First-principles data

r²SCAN gives GeSiO4 (space group Cmmm) a volume of 8.5 Å³/atom.

r2SCAN+rVV10 predicts that SnS (space group P21/c) (spin-restricted) has a volume of 24.8 Å³/atom. When SnS (Pnma) is measured, the volume is 24.19 Å³/atom (diffraction).

r²SCAN gives CaYGe3 (space group P21/m) a net magnetic moment of 0.00 μB/atom.

r2SCAN+D4 gives Nb4S (space group P4/nmm) a density of 7.65 g/cm³, an energy above competing phases of 35 meV/atom and a states at Fermi level of 0.82 per eV per atom.

r2SCAN+rVV10 gives AlZr3GeSiTe3 (space group Pmn21) a density of 6.74 g/cm³, an energy above competing phases of 41 meV/atom, a cohesive energy of 5.09 eV/atom and a states at Fermi level of 0.30 per eV per atom.

r²SCAN predicts that Heusler Co2ZrSn has a volume of 15.3 Å³/atom. In experiments on it, the volume is 15.13 Å³/atom (diffraction).

r²SCAN predicts that Ta15C14 (space group Immm) has a bulk modulus of 324 GPa.

r²SCAN gives V6O11F (space group Amm2) a volume of 9.9 Å³/atom.

r²SCAN predicts that MgS (space group R3m) has a formation energy of -1.65 eV/atom. When MgS (Fm-3m) is measured, the formation enthalpy is -84.39 kcal/mol (298 K).

HSE06 predicts that Ag3BiS3 (space group R3c) has a formation energy of -0.21 eV/atom.

DD-r2SCANH predicts that MgAl2O4 spinel has an excess of the least direct gap over the band gap by DD-r2SCANH of 0.01 eV.

HSE06 gives ZnO (space group I-43d) a volume of 11.4 Å³/atom. As measured, ZnO (P63mc) has a volume of 11.80 Å³/atom (diffraction).

r2SCAN+D4 gives Li3Zr2Ir4Te12 (space group P2/m) a volume of 24.2 Å³/atom.

HSEsol gives cubic CdO2 a computed band gap of 3.04 eV.

the study of doping limits (r2SCAN+rVV10, against HSE06's band edges) predicts that HfNiGe (space group F-43m) has a p-type doping limit above the valence-band top of -0.54 eV and a n-type doping limit below the conduction-band bottom of -0.99 eV.

G₀W₀@r2SCAN (with r2SCAN's spin-orbit coupling added) gives InAl2As3 (space group Cc) a computed least direct gap by G0W0 with spin-orbit coupling of 2.15 eV and a computed excess of the least direct gap over the band gap by G0W0 with spin-orbit coupling of 0.00 eV.